Calculated properties

Measurements on Nb (Im-3m) find a volume of 18.07 Å³/atom (diffraction).
Q: What does DFT (LDA) give for hexagonal close-packed Nb?
A: The cell volume per atom is 17.6 A^3/atom.

Q: What does PET-OMat-S (machine-learned potential) give for Pb8S5Se3 in No. 8 (Cm ordered phase, 50% dissimilar pairs)?
A: The cell volume per atom is 28.2 A^3/atom.

Q: What does PET-OMat-S (machine-learned potential) give for Nb4Al3 in No. 139 (-1.5% (001) biaxial strain)?
A: The cell volume per atom is 17.4 A^3/atom.

Task: estimate the SevenNet-l3i5 (machine-learned potential) result for YbGa2Al2 in No. 139.
Answer: cell volume per atom 19.8 A^3/atom